Calculated properties

When Hf5SiN8 in #82 (under an applied pressure of 8 GPa) is calculated with PET-MAD-S 1.6 (machine-learned potential), the volume is 12.1 Å³ per atom.
We ran DFT-PBE on hexagonal zinc sulfide (under biaxial strain of +2% in the (0001) plane) and found that its volume is 20.8 Å³ per atom. Experimentally, unstrained ZnS (P63mc) has a volume of 19.81 Å³/atom (diffraction).
We ran PET-OMAD-S (machine-learned potential) on Cd4SSe2Te in #25 (uniaxial strain ε = -1% along [010]) and found that its volume is 28.6 Å³ per atom.
When Ge2SiC in #8 is calculated with DFT-r2SCAN, the volume is 16.1 Å³ per atom.
We ran DFT (LDA) on Fe2Co5 intermetallic in #139 (under biaxial strain of -1% in the (001) plane) (remark: doubtful) and found that its volume is 9.6 Å³ per atom.
We ran SevenNet-l3i5 (machine-learned potential) on NiCu2Al3 intermetallic in #42 (remark: doubtful: it relaxed to a cell whose proportions differ from the given one's by over 8%) and found that its volume is 13.8 Å³ per atom.
We ran DFT-PBE on GeSi3 in #156 (under biaxial strain of -1.5% in the (0001) plane) and found that its volume is 20.7 Å³ per atom.
We ran DFT-r2SCAN on sulvanite Cu3NbS4 in P-43m and found that its volume is 20.6 Å³ per atom. Measurements on Cu3NbS4 (P-43m) find a volume of 20.80 Å³/atom (294 K, diffraction).
When copper zinc tin oxide (CuZnSn2O6) in #146 is calculated with SevenNet-0 (machine-learned potential), the volume is 11.8 Å³ per atom.
When potassium lanthanum titanium oxide (KLaTi2O6) in #38 is calculated with vdW-DF-C09, the volume is 11.8 Å³ per atom.
We ran DFT-PBE on lead scandium tantalum sulfide (Pb2ScTaS6) in #12 and found that its volume is 23.1 Å³ per atom.
We ran PBE+D3(BJ) on Bi2O2Te in R-3m and found that its volume is 21.5 Å³ per atom.
When Sb in Im-3m is calculated with SevenNet-0 (machine-learned potential), the volume is 27.1 Å³ per atom. Measurements on Sb (R-3m) find a volume of 29.96 Å³/atom (4 K, diffraction).
When CdBe4STe4 in Imm2 is calculated with DFT-PBEsol, the volume is 22.4 Å³ per atom.
We ran GFN1-xTB (tight binding) on brookite titanium dioxide in #61 and found that its volume is 9.6 Å³ per atom. Experiment gives TiO2 (Pbca) a volume of 10.72 Å³/atom (diffraction).
When molybdenum vanadium sulfide (MoVS4) in #187 is calculated with rev-vdW-DF2, the volume is 17.4 Å³ per atom.
When FeB-type HfSi in Pnma is calculated with PET-OMAD-S (machine-learned potential), the volume is 16.7 Å³ per atom. When it is measured, the volume is 16.97 Å³/atom (diffraction).
When cadmium chloride in #166 (under biaxial strain of +1.5% in the (0001) plane) is calculated with PBE+D3(BJ), the volume is 25.4 Å³ per atom. Measurements on unstrained CdCl2 (R-3m) find a volume of 24.94 Å³/atom (diffraction).
We ran PET-OMAD-S (machine-learned potential) on L12 Au3Li and found that its volume is 15.8 Å³ per atom. In the lab, Au3Li (Pm-3m) shows a volume of 15.68 Å³/atom (diffraction).
We ran PBE+U on barium silver manganese fluoride (BaAgMnF6) in #9 and found that its volume is 18.0 Å³ per atom.
When hafnium zirconium titanium silicide (HfZrTi2Si4) in #6 (under biaxial strain of +2.25% in the (010) plane) is calculated with DFT-PBEsol, the volume is 16.3 Å³ per atom.
We ran DFT-r2SCAN on FePdSi4 in R-3m (-2.25% biaxial strain in the (0001) plane) and found that its volume is 13.8 Å³ per atom.
We ran MACE-MPA-0 (machine-learned potential) on cubic perovskite lead metastannate and found that its volume is 14.0 Å³ per atom. In the lab, PbSnO3 (Fd-3m) shows a volume of 15.39 Å³/atom (diffraction).
When hafnium tungsten tin oxide (HfWSn2O8) in #47 is calculated with DFT-PBE, the volume is 12.7 Å³ per atom.